Calculated properties

formula & symmetry & system & theory & computed smallest direct gap [eV] & experiment \\
\hline
CdBe4SSe4 & Imm2 & - & PBEsol+U & 2.249 & - \\
SiO2 & P6222 & -3.6% uniaxial strain along [1-100], other dimensions held & HSE06@PBE & 7.673 & unstrained SiO2 (P42/mnm): optical gap 8.75 eV (single crystal, 290 K, optical absorption threshold) \\
MgZn2O3 & Cmc21 & +1.5% shear strain between [010] and [100] & HSE06@PBE & 3.579 & MgZn2O3 (alloy, P63mc): band gap 3.99 eV (film, optical transmission) \\
InGaSSe & P-6m2, No. 187 & - & PBE+D3(BJ) & 0.635 & - \\